DFT results

ZnGa2Se4 (P-42m) by r2SCAN (remark: without LO-TO splitting) → highest-frequency Γ mode without LO–TO splitting 271 cm-1 [measured: ZnGa2Se4 (alloy, I-42m): highest zone-centre phonon 265.3 cm⁻¹ (Raman)]
HfTa2WO10 (No. 99), [110], [001] shear strain component = +3.6% by PBEsol (remark: without LO-TO splitting) → highest-frequency Γ mode without LO–TO splitting 1017 cm-1
Ru2CuAl (No. 47) by HSE06 (remark: without LO-TO splitting) → highest-frequency Γ mode without LO–TO splitting 333 cm-1
BaSrPdAg (Amm2), +2% biaxial strain in the (001) plane, other dimensions held by PET-OMat-S (machine-learned potential) (remark: without LO-TO splitting) → highest-frequency Γ mode without LO–TO splitting 112 cm-1
ZnSe (R3m), +2% biaxial strain in the (0001) plane, other dimensions held by PBEsol (remark: without LO-TO splitting) → highest-frequency Γ mode without LO–TO splitting 225 cm-1 [measured: unstrained ZnSe (zinc blende, F-43m): highest zone-centre phonon 205 cm⁻¹ (powder, 300 K, Raman scattering)]
CaScCu2Pb2 (No. 164), +1.5% (0001) biaxial strain by r2SCAN (remark: without LO-TO splitting) → highest-frequency Γ mode without LO–TO splitting 212 cm-1
ordered ZnSnAs1.5Sb0.5 (No. 5) by SG4 (remark: without LO-TO splitting) → highest-frequency Γ mode without LO–TO splitting 238 cm-1
Y2Ir2Ga (No. 71) by HISS (remark: without LO-TO splitting) → highest-frequency Γ mode without LO–TO splitting 237 cm-1
TaV2MoO6 (No. 146), under 7.5 GPa pressure by SevenNet-l3i5 (machine-learned potential) (remark: without LO-TO splitting) → highest-frequency Γ mode without LO–TO splitting 711 cm-1
Zr3TaN (No. 221) by PET-OMAD-S (machine-learned potential) (remark: without LO-TO splitting) → highest-frequency Γ mode without LO–TO splitting 525 cm-1
NbMo4Si (No. 38), uniaxially strained by +1% along [001] by PET-OMat-S (machine-learned potential) (remark: without LO-TO splitting) → highest-frequency Γ mode without LO–TO splitting 277 cm-1
SrSeO4 (I41/a) by PBEsol (remark: without LO-TO splitting) → highest-frequency Γ mode without LO–TO splitting 844 cm-1
B5N4P (No. 82) by GFN1-xTB (tight binding) (remark: without LO-TO splitting) → highest-frequency Γ mode without LO–TO splitting 1059 cm-1
hafnium diantimonide (No. 129) by SevenNet-l3i5 (machine-learned potential) (remark: without LO-TO splitting) → highest-frequency Γ mode without LO–TO splitting 135 cm-1
IrNiGe (No. 129) by PBEsol (remark: without LO-TO splitting) → highest-frequency Γ mode without LO–TO splitting 292 cm-1
ordered TiS0.5SeTe0.5 (No. 156) by r²SCAN+rVV10 (remark: without LO-TO splitting) → highest-frequency Γ mode without LO–TO splitting 347 cm-1
Pd2In3 (P-3m1) by HSE06 (remark: without LO-TO splitting) → highest-frequency Γ mode without LO–TO splitting 176 cm-1
ordered Cd0.4Hg0.4Zn0.2S (No. 160) by HSE06 (remark: without LO-TO splitting) → highest-frequency Γ mode without LO–TO splitting 322 cm-1
WC-type molybdenum monophosphide, [11-20], [0001] shear strain component = +2.4% by PBEsol (remark: without LO-TO splitting) → highest-frequency Γ mode without LO–TO splitting 433 cm-1 [measured: unstrained MoP (P-6m2): highest zone-centre phonon 409 cm⁻¹ (single crystal, Raman at room temperature)]
ordered HgS0.75Se0.25 (No. 139), same cell size and shape as Cd4S3Se by PBEsol (remark: without LO-TO splitting) → highest-frequency Γ mode without LO–TO splitting 253 cm-1
ordered Sn0.25Ge0.5Si0.25O2 (No. 12) by PET-OMAD-S (machine-learned potential) (remark: without LO-TO splitting) → highest-frequency Γ mode without LO–TO splitting 812 cm-1
ScZrW4 (No. 216), -2.25% (111) biaxial strain, out-of-plane dimension fixed by PET-OMAD-S (machine-learned potential) (remark: without LO-TO splitting) → highest-frequency Γ mode without LO–TO splitting 290 cm-1
Cd2Zn3SSe4 (R3m) by PET-OMat-S (machine-learned potential) (remark: without LO-TO splitting) → highest-frequency Γ mode without LO–TO splitting 299 cm-1
hcp cobalt metal, [1-100], [0001] shear strain component = +3% by r2SCAN (remark: without LO-TO splitting) → highest-frequency Γ mode without LO–TO splitting 127 cm-1